{"formula": "scandium bismuth iron oxide ScBiFe2O6", "sg": "R3, No. 146", "xc": "r²SCAN+rVV10", "remark": "doubtful: it includes the strain energy of another functional's geometry", "E_f [eV/atom]": -2.01}
{"formula": "Fe5Co3PtNi intermetallic", "sg": "Amm2, No. 38", "case": "-2% (001) biaxial strain", "xc": "DFT-PBEsol", "average DOS within approximately ±0.2 eV of the Fermi level [states/eV per atom]": 1.034, "spin polarisation near the Fermi level [%]": -38.74, "largest local spin magnetic moment μ_spin [Bohr magnetons]": 2.576, "strain energy per atom [meV per atom]": 5.276, "mean biaxial stress (tension positive) [GPa]": -4.087}
{"formula": "TlAlBi2 intermetallic", "sg": "P4/mmm, No. 123", "xc": "DFT-PBEsol", "E_f [eV/atom]": 0.17}
{"formula": "scandium indium nitride Sc5InN6", "sg": "C2/m, No. 12", "case": "-1.6% (001) biaxial strain", "xc": "PET-OMAD-S (machine-learned potential)", "strain energy per atom [meV per atom]": 7.926, "mean biaxial stress (tension positive) [GPa]": -7.213}
{"formula": "aluminum niobium oxide AlNbO4", "sg": "I41/a, No. 88", "xc": "DFT-PBEsol", "calculated energy gap [eV]": 2.90}
{"formula": "Mn2PtZn", "sg": "P4mm", "xc": "MACE-MPA-0 (machine-learned potential)", "remark": "not the ground state; doubtful: it relaxed to a cell whose proportions differ from the given one's by over 8%", "E_f [eV/atom]": -0.20}
{"formula": "Hf2SeTe3", "sg": "P3m1", "xc": "optB88-vdW", "average DOS within approximately ±0.2 eV of the Fermi level [states/eV per atom]": 0.168}
{"formula": "ordered W0.5Mo0.5S2", "case": "2D slab", "xc": "DFT-r2SCAN", "E_vac − E_VBM [eV]": 5.99}
{"formula": "PtPdSi", "sg": "F-43m", "xc": "DFT-PBEsol", "remark": "doubtful: it includes the strain energy of another functional's geometry", "E_f [eV/atom]": -0.71}
{"formula": "CuSbCl4", "sg": "P2/m, No. 10", "xc": "DFT (LDA)", "mass density [g/cm3]": 4.056, "mean nearest-neighbour distance [Å]": 2.463, "cell parameter a [Å]": 5.884, "unit-cell parameter b [Å]": 3.700, "c-axis length [Å]": 6.159, "angle β between the conventional lattice vectors a and c [deg]": 92.76}
{"formula": "Ba2GeVS6", "sg": "P-3m1, No. 164", "xc": "PET-OMat-S (machine-learned potential)", "lowest q = 0 optical phonon frequency ν_opt (minus sign if imaginary) [1/cm]": -93.24}
{"formula": "Cu5In intermetallic", "sg": "Pmm2, No. 25", "xc": "DFT (LDA)", "volume [Å³/atom]": 12.7}
{"formula": "PdAuSn8 intermetallic", "sg": "C222, No. 21", "case": "-2.25% (001) biaxial strain", "xc": "DFT-r2SCAN", "cell parameter a [Å]": 6.353, "unit-cell parameter b [Å]": 11.43, "c-axis length [Å]": 6.639, "mass density [g/cm3]": 8.636, "mean nearest-neighbour distance [Å]": 2.800, "minimum first-shell distance around Pd [Å]": 2.782}
{"formula": "FePd intermetallic", "sg": "R-3m, No. 166", "xc": "DFT-PBEsol", "average DOS within approximately ±0.2 eV of the Fermi level [states/eV per atom]": 0.843, "spin polarisation near the Fermi level [%]": -67.13, "largest local spin magnetic moment μ_spin [Bohr magnetons]": 2.864, "measured": "FePd (P4/mmm): ordered moment = 3.01 μB (powder, for Fe, neutron diffraction at room temperature)"}
{"formula": "zirconium silicide ZrSi", "sg": "Fm-3m, No. 225", "xc": "PW91", "volume [Å³/atom]": 19.8, "measured": "ZrSi (Cmcm): volume = 17.49 Å³/atom (diffraction)"}
{"formula": "palladium molybdenum telluride PdMoTe4", "sg": "P-3m1, No. 164", "xc": "rev-vdW-DF2", "volume [Å³/atom]": 25.3}